| formula | symmetry | system | functional | remark | result | experiment |
|---|---|---|---|---|---|---|
| ordered Si0.5Ge0.375Sn0.125 | Pmm2 | - | LAK | - | calculated band gap 0.5 eV | - |
| MgTl2As2 | R-3m | - | PBEsol | - | DOS within ~0.2 eV of E_F 0.339 states/eV per atom | - |
| VMoGe4 | Pmc21 | - | r2SCAN | - | cell volume per atom 15 A^3/atom | - |
| IrPt2PdSi4 | Pm | - | r2SCAN | - | DOS within ~0.2 eV of E_F 0.224 states/eV per atom | - |
| LiNbN2 | R-3m | - | r2SCAN | - | calculated band gap 1.2 eV | - |
| Mg2TiSiO6 | R3 | -3% uniaxial strain along [1-100] | LDA | - | hole effective mass m_h* harmonically averaged over directions 1.514 m_0 | - |
| GeSiO4 | Cmmm | on the lattice of HfSiO4 | LDA | - | avg. NN distance r_NN 1.888 Å; mean distance d_avg of the 6 nearest atoms from the Ge site 1.971 Å | - |
| ordered W0.5Mo0.5SSe | Cm | +1.6% uniaxial strain along [010] | HSE06@PBE | - | calculated band gap 1.2 eV | W0.5Mo0.5SSe (alloy, P63/mmc): optical gap 1.74 eV (nanostructure, UV-Vis absorbance) |
| ordered WReSe0.5Te3.5 | P3m1 | - | LAK | - | DOS within ~0.4 eV of E_F 0.398 states/eV per atom | - |
| β-Fe2PO5 | - | at 2.5 GPa | LDA | - | total magnetic moment per atom 0.0 μB/atom | - |
| ordered TlMg0.5Zn0.5H3 | Fm-3m | +2.4% biaxial strain in the (110) plane | HSEsol | doubtful: the step to a band edge, which was taken from another method's bands, may not hold here | calculated band gap 1.4 eV | - |
| ordered Ta0.5Nb0.5Mo | P2/m | +2.4% uniaxial strain along [100] | LDA (VWN) | - | DOS within ~0.2 eV of E_F 0.640 states/eV per atom; avg. Fermi velocity v_F 6.234 10⁵ m/s | - |
| phosphorus(V) fluoride | P63/mmc | - | rev-vdW-DF2 | - | calculated lowest direct band-gap energy E_dir 7.096 eV | - |
| TiGe | F-43m | on the lattice of SnGe | PBEsol | without LO-TO splitting | highest Γ-point phonon frequency 192 cm^-1 | - |
| ordered Ga1.5Al0.5O3 | R3 | +2% biaxial strain in the (0001) plane, other dimensions held | PBE0@PBE | - | calculated band gap 4.9 eV | Ga1.5Al0.5O3 (alloy, monoclinic beta, C2/m): band gap 5.15 eV (film, XPS energy loss onset) |
| gallium orthophosphate | I-4 | - | PET-MAD-S 1.6 (machine-learned potential) | - | bulk modulus 26 GPa | - |
| Ge2SiN4 | I-42d | -2.25% biaxial strain in the (100) plane | PBEsol | - | cell volume per atom 11 A^3/atom | - |
| Cd4SSeTe2 | Pm | +3% biaxial strain in the (001) plane, other dimensions held | Stillinger-Weber (force field) | - | energy relative to the unstrained structure 18.70 meV atom⁻¹; mean in-plane normal stress in the tension-positive convention 3.169 GPa | - |
| Ba3PbNb2O9 | P63/mmc | -1% biaxial strain in the (0001) plane | PBEsol | - | lattice strain perpendicular to the (0001) planes 0.901 % | - |
| Pb6SeTe5 | P-3m1 | -2% uniaxial strain along [11-20] | r2SCAN | - | CBM effective mass 0.15 m_0 | - |
| Ge2SiP3 | - | sheet, +3% biaxial strain in its plane | PBE | - | electron affinity 4.3 eV | - |
| GaAlAs2 | P3m1 | - | PBE | - | calculated band gap 0.6 eV | - |
| cubic caesium cadmium bromide | - | - | SCAN | - | cell volume per atom 34 A^3/atom | volume 30.28 Å³/atom (diffraction) |
| ReSSe | R3m | - | optB88-vdW | - | ΔH_f -0.3 eV atom⁻¹ | - |
| TiTaSe4 | P-6m2 | - | PBE+D3(BJ) | - | cell volume per atom 21 A^3/atom | - |
| wurtzite MgSe | P63mc | - | HSE06 | - | calculated band gap 3.6 eV | MgSe (zinc blende, F-43m): band gap 4.05 eV (300 K) |
| ZrTaV2N4 | R-3m | - | PBEsol | - | cell volume per atom 10 A^3/atom | - |
| CsCl-type LiPb | - | - | r2SCAN | - | DOS within ~0.2 eV of E_F 0.327 states/eV per atom; avg. Fermi velocity v_F 14.81 10⁵ m/s; polycrystalline shear modulus in the Voigt-Reuss-Hill approximation 11.81 GPa; polycrystalline Young's modulus (Hill) 31.98 GPa; C11 45.51 GPa; C12 31.78 GPa | - |
| IrCoSi2 | P21 | +1.2% uniaxial strain along [001] | PBEsol | - | maximum first-shell Ir–neighbour separation r_max 2.870 Å; mean transverse normal strain -0.431 % | - |
| Fe3Co3Pt2 | Pmmm | +0.75% uniaxial strain along [100] | MACE-MPA-0 (machine-learned potential) | - | energy relative to the unstrained structure 0.249 meV atom⁻¹; longitudinal stress in uniaxial tension (+) or compression (−) 0.843 GPa | - |
| ordered KCl0.5Br0.5 | P4/mmm | - | PBE+D3 | - | CBM effective mass 0.42 m_0 | - |
| ZrSn2PtSe8 | C2/m | - | r2SCAN | - | cell volume per atom 26 A^3/atom | - |